Compound; Space group; Case; measured; Method; Remark; Result
Mo3NbCN2; Imm2; -; -; LDA; doubtful: it includes the strain energy of another functional's geometry; ΔH_f -0.58 eV/atom
Mn3Co3Ni2; Immm; +3% biaxial strain parallel to (100); -; r2SCAN; -; "mean density of states in a window of roughly ±0.2 eV centred on E_F 1.066 states/eV per atom; degree of spin polarisation around E_F 0.03 %; largest local spin magnetic moment μ_spin 3.218 μB"
C2H4Sb4; Cc; at 1.5 GPa; -; evGW0@r²SCAN; -; computed band-gap energy 0.67 eV
Cr2AsTe6; P-31m; -; -; PBEsol; -; net magnetic moment μ 0.48 μ_B/atom
Li2HgGeS2Se2; Fmm2; -; -; PBEsol; doubtful; static k value 11.5
ordered HgS0.25Te0.75; P-43m; -; -; PET-OMat-S (machine-learned potential); -; average volume per atom 34.3 Å^3/atom
CH3F2NOS; P-1; at 2 GPa; -; optB88-vdW; doubtful; directionally averaged hole effective mass (harmonic mean) 5.099 m_0
CsLiCdSe2; P2/m; -; -; HSE06; -; configurational energy (I-4m2 ordering taken as zero) 11.34 meV atom⁻¹
C4H10O; P1; at 1.5 GPa; -; SCC-DFTB+LJ (tight binding); -; computed band-gap energy 11.20 eV
ferroelectric LiNbO3; -; shear strain of +6.75% between the [0001] and [11-20] directions; unstrained LiNbO3 (R3c): refractive index 2.15 (at 1300 nm); HSE06+BSE; -; "lowest direct exciton binding energy 0.592 eV; refractive index n at 589 nm with electron-hole interaction 2.338"
FeCo2Ni; I-4m2; -; -; LDA; -; ΔH_f 0.00 eV/atom
In3Al3Se2Te4; Cm; -0.5% biaxial strain parallel to (001); -; rev-vdW-DF2; -; "energy relative to the unstrained structure 0.286 meV atom⁻¹; mean in-plane stress σ_∥ (positive = tensile) -0.275 GPa"
CdBiSeS; R3m; -; -; PET-OMat-S (machine-learned potential); -; "shear modulus (VRH average) 10.00 GPa; modulus of elasticity (Hill average) 28.13 GPa; second-order elastic constant C11 64.73 GPa; second-order elastic constant C12 44.16 GPa; second-order elastic constant C13 45.97 GPa; second-order elastic constant C33 54.00 GPa"
Ba2Sc2Sn2O; I4/mmm; -; -; r2SCAN; -; "reflectivity R(λ = 589 nm) 39.19 %; absorption index k at 589 nm 1.872; refractive index n (λ = 193 nm) 1.273; absorption index k at 193 nm 1.679"
LuNi5; P6/mmm; +1% uniaxial strain along [0001]; -; PBEsol; -; "mean density of states in a window of roughly ±0.2 eV centred on E_F 1.065 states/eV per atom; degree of spin polarisation around E_F -19.96 %; largest local spin magnetic moment μ_spin 0.354 μB; energy relative to the unstrained structure 1.151 meV atom⁻¹; uniaxial stress (tension positive) 2.856 GPa"
Cs4Au2PBi; Amm2; -; -; HSE06; -; "density 5.958 g/cc; mean NN distance 3.086 Å; cell parameter a 7.209 Å; unit-cell edge length b 11.49 Å; c-axis lattice parameter 7.840 Å"
AgNiI4; C2; shear strain of +4.5% between the [010] and [100] directions; -; PET-OMat-S+D3(BJ) (machine-learned potential); doubtful; "energy relative to the unstrained structure 1.719 meV atom⁻¹; τ_shear 0.372 GPa"
LaAlSe2; Cm; at 6 GPa; -; MS2; -; median optical transition energy 3.032 eV
Ti2Sb2TeSe; Imm2; -; -; r²SCAN+rVV10; -; mean density of states in a window of roughly ±0.2 eV centred on E_F 0.200 states/eV per atom
Na2OsCl6; R-3; -; -; HSE06; doubtful; computed band-gap energy 1.50 eV
CoIr2Ge4; C2/m; -; -; MACE-MPA-0 (machine-learned potential); -; "shear modulus (VRH average) 63.16 GPa; modulus of elasticity (Hill average) 163.4 GPa; Poisson's ratio from the Hill-averaged bulk and shear moduli 0.294; isotropic aggregate V_P 4.424 km/s; S-wave velocity of the polycrystalline material 2.390 km/s; elastic-constant Debye temperature T_D 316.9 K"
Na2ZnSiSe4; I-42m; -; -; DD-r²SCANH; -; "computed direct gap E_g,dir 3.072 eV; median optical transition energy 7.470 eV"
CaGa4O7; C2/c; -; volume 13.36 Å³/atom (diffraction); PBEsol; -; average volume per atom 13.6 Å^3/atom
BeMgO2; I-42d; -; -; TM; -; computed band-gap energy 4.65 eV